compound, space group, case, method, remark, result, experiment
Li2SnF6 (lithium tin fluoride), P321, -, GW (G0W0 from r2SCAN), -, calculated direct band gap 10.15 eV, -
Pb3GeSe4, R-3m, cell parameters taken from Pb3SnSe4, optB88-vdW, -, calculated direct band gap 0.510 eV, -
GeIn2S4, C2/m, -, r2SCAN0, -, calculated direct band gap 2.526 eV, -
orthorhombic CHN, Imm2, -, HSE06+D3, -, calculated direct band gap 8.594 eV; hole conductivity effective mass (directional harmonic mean) 2.845 m0, -
C8H8Br4, P21/c, -, MS1, -, calculated direct band gap 4.019 eV, -
ordered Ba0.25Sr0.75O2, Fmmm, "uniaxial ε_[001] = -3%, ε⊥ = 0", evGW0@PBEsol, -, calculated direct band gap 5.230 eV, -
BaHgAsF, P4/nmm, at 3 GPa, HSE06 hybrid DFT, -, calculated direct band gap 0.268 eV, -
AuO2F, C2221, -, r2SCAN meta-GGA, -, calculated direct band gap 1.374 eV, -
Cd2ZnS2Se, P3m1, at 6 GPa, DFT-LDA, -, calculated direct band gap 0.816 eV, -
GaSiO3, P-31m, +1.5% shear deformation between [1-100] and [0001], QSGW, -, calculated direct band gap 7.507 eV, -
AgAlTiS4 (silver aluminum titanium sulfide), C2, -, GGA-PBEsol, -, calculated direct band gap 1.038 eV, -
C4H4Cl2, P-1, -, HSE06+D3, -, calculated direct band gap 3.908 eV; hole conductivity effective mass (directional harmonic mean) 3.345 m0, -
SrScF5 (strontium scandium fluoride), Immm, -, r2SCAN meta-GGA, -, calculated direct band gap 7.215 eV, -
Na5AgAs2S8, Pm, "uniaxial ε_[010] = +1.5%, ε⊥ = 0", GGA-PBEsol, -, calculated direct band gap 1.591 eV, -
orthorhombic YAlO3, -, "(001) plane strained biaxially by +1%, remaining dimensions unchanged", HSE06 hybrid DFT, -, calculated direct band gap 7.490 eV; strain energy Es 2.681 meV/atom; half-trace of the in-plane stress tensor (compression negative) 4.562 GPa, -
NaH6PO6, P212121, at 5 GPa, HSE06 hybrid DFT, -, calculated direct band gap 7.817 eV, -
Ag2PbS3, Cmc21, -, DFT-LDA, doubtful: the gap is so narrow that the bands may be crossed or inverted, calculated direct band gap 0.049 eV, -
ordered Sn0.25Ge0.75Se0.75Te0.25, Pm, ε_biax = -1.2% in the (001) plane, PBE0@PBE, -, calculated direct band gap 1.665 eV, -
ordered In0.2Al0.8P0.4As0.6, Imm2, cell parameters taken from InGa4P2As3, vdW-DF, -, calculated direct band gap 1.011 eV, -
C6H12N2O8, P-1, at 4 GPa, HSE06+D3, -, calculated direct band gap 5.713 eV, -
Mg2SnSe4 (magnesium tin selenide), Fd-3m, ε_biax = +1.6% in the (001) plane, MN15, -, calculated direct band gap 1.984 eV, -
SrNb2O6, P-31m, -, HSE06 hybrid DFT, -, calculated direct band gap 5.410 eV, "SrNb2O6 (P21/c): band gap = 4.18 eV (powder, UV-vis diffuse reflectance absorption edge)"
ScAl6GaAs8 (scandium aluminum gallium arsenide), P3m1, -, DD-r2SCANH, -, calculated direct band gap 2.103 eV, -
ordered In0.5Al0.5P0.25As0.75, Cmm2, -, HSE03, -, calculated direct band gap 1.536 eV, -